formula  space group  system  method  remark  result  expt.
KInP2  P212121  -  HSE06  -  computed min. direct gap 2.28 eV; computed band gap with SOC 1.74 eV; ρ 3.15 g cm⁻³; E_compound − E_competing phases 9 meV atom⁻¹  -
RbCoSe2  C2/c  (110) surface  r2SCAN+rVV10  -  work function 3.62 eV  -
orthorhombic Sr2YCu3O7  Pmmm  -  r²SCAN  -  formation energy per atom -2.08 eV atom⁻¹  -
monoclinic Ag9Au2Sb  C2/m  -  r²SCAN  -  ρ 11.40 g cm⁻³; E_compound − E_competing phases 65 meV atom⁻¹; cohesive energy per atom 2.91 eV atom⁻¹; N(E_F) 0.27 per eV per atom  -
orthorhombic arsenic(III) telluride  Pnma  -  r2SCAN+rVV10  -  net magnetic moment μ 0.00 μB/atom  -
orthorhombic La2Ni2Al  Immm  -  r²SCAN  -  formation energy per atom -0.40 eV atom⁻¹  -
Zn2InSbN4  I-4  -  HSE06  -  computed min. direct gap 1.22 eV; computed band gap with SOC 1.22 eV  -
orthorhombic NaCa2Ir2O7  Cmc21  -  r2SCAN+rVV10  the magnetic order is undecided  maximum local moment m_max 0.63 Bohr magnetons; magnetic polarization J 0.25 T; unsigned degree of spin polarisation at E_F 100 %; E(lowest non-FM order) − E(FM) -1 meV per magnetic atom  -
orthorhombic Pd3Se  Cmcm  -  r²SCAN  -  volume per atom 16.7 Å³/atom  -
hexagonal Cu3Sn  P63/mmc  -  r²SCAN  -  ρ 9.14 g cm⁻³; E_compound − E_competing phases 26 meV atom⁻¹; cohesive energy per atom 3.71 eV atom⁻¹; N(E_F) 0.25 per eV per atom  Cu3Sn (orthorhombic Cu3Ti type, Pmmn): density 8.9 g/cm³
Li2Ni2B  P4/mbm  face: (0 0 1)  r²SCAN  with most of the surface rearranged  mean surface energy of the equilibrium morphology 1.24 J m-2; fractional area of the dominant set of symmetry-equivalent faces on the Wulff polyhedron 49 %; Wulff shape flatness 2.26; elongation of the Wulff shape 1; Wulff shape sphericity Ψ 0.84; formation energy at a particle size of 5 nm -0.070 eV atom⁻¹  -
trigonal ZrSeS  P-31m  -  r2SCAN+rVV10  with most of the surface rearranged  mean surface energy of the equilibrium morphology 0.30 J m-2; fractional area of the dominant set of symmetry-equivalent faces on the Wulff polyhedron 73 %; Wulff shape flatness 5.06; elongation of the Wulff shape 1; formation energy at a particle size of 5 nm -1.559 eV atom⁻¹  -
monoclinic BaZn2(AsO4)2  P21/c  -  r²SCAN  -  incompressibility 55 GPa  -
tetragonal NaSr2Th2Os6Si6  I4/mmm  -  r²SCAN  -  incompressibility 59 GPa  -
triclinic Y3BiO6  P-1  -  r²SCAN  -  static dielectric constant 16.9  -
Be4Ga5Al3O16  P-1  -  DD-r2SCANH with spin-orbit coupling  -  computed bandgap 7.91 eV  -
trigonal BiAlTe2  P-3m1  (10-10) slab  r2SCAN+rVV10  perhaps lowered by a distortion  surface formation energy 0.22 J m-2  -
tetragonal Mg8TiHg7  P4mm  -  r²SCAN  -  volume per atom 20.5 Å³/atom  -
rock-salt SrO  Fm-3m  -  r2SCANh  -  computed min. direct gap 4.69 eV; ρ 5.03 g cm⁻³; E_compound − E_competing phases -834 meV atom⁻¹  smallest direct gap 5.79 eV (at X, at an unstated temperature, by optical measurements, on a single crystal), density 4.99 g/cm³ (rock salt, 300 K, X-ray density)
triclinic CaSc8SiS10  P1  -  r²SCAN  -  formation energy per atom -2.07 eV atom⁻¹  -
monoclinic Sr3GeI2  C2/m  (0 2 1) slab  r²SCAN  -  surface formation energy 0.38 J m-2  -
monoclinic vanadium monosulfide  P2/c  -  r2SCAN+rVV10  -  G 65 GPa; tensile modulus 160 GPa  -
cubic NiIrP  F-43m  -  r²SCAN  -  volume per atom 13.0 Å³/atom  -
orthorhombic Cs4RbTh10Ga24  Pmm2  -  r2SCAN+rVV10  -  ρ 6.79 g cm⁻³; E_compound − E_competing phases 37 meV atom⁻¹; cohesive energy per atom 4.18 eV atom⁻¹; N(E_F) 0.27 per eV per atom  -
tetragonal Ta2NbRe2  I4/mmm  (1 1 0) slab  r²SCAN  -  work function 4.65 eV  -
monoclinic vanadium dioxide  C2/c  -  r2SCAN+U  -  volume per atom 11.9 Å³/atom  VO2 (P21/c): volume 9.84 Å³/atom (diffraction)
tetragonal Ra3GaN3  P4/mmm  -  r²SCAN  -  formation energy per atom -0.43 eV atom⁻¹  -
triclinic Sc5Te4Se4  P1  (0 1 1) slab  r2SCAN+rVV10  -  surface formation energy 0.52 J m-2  -
orthorhombic Hf4InGaN2  Pmmn  (0 1 0) slab  r²SCAN  -  surface formation energy 2.03 J m-2  -
monoclinic PbZr2O6  P21/c  (3 1 -1) slab, on: anion  r²SCAN  -  adsorption energy of atomic hydrogen on a surface anion -2.17 eV  -
Be(HCO3)2  C2/c  -  r²SCAN  -  ρ 1.97 g cm⁻³; E_compound − E_competing phases 3 meV atom⁻¹; cohesive energy per atom 5.27 eV atom⁻¹  -
orthorhombic LiSiB6  Cmce  -  r2SCAN+rVV10  -  ρ 2.36 g cm⁻³; E_compound − E_competing phases -68 meV atom⁻¹; cohesive energy per atom 5.74 eV atom⁻¹  -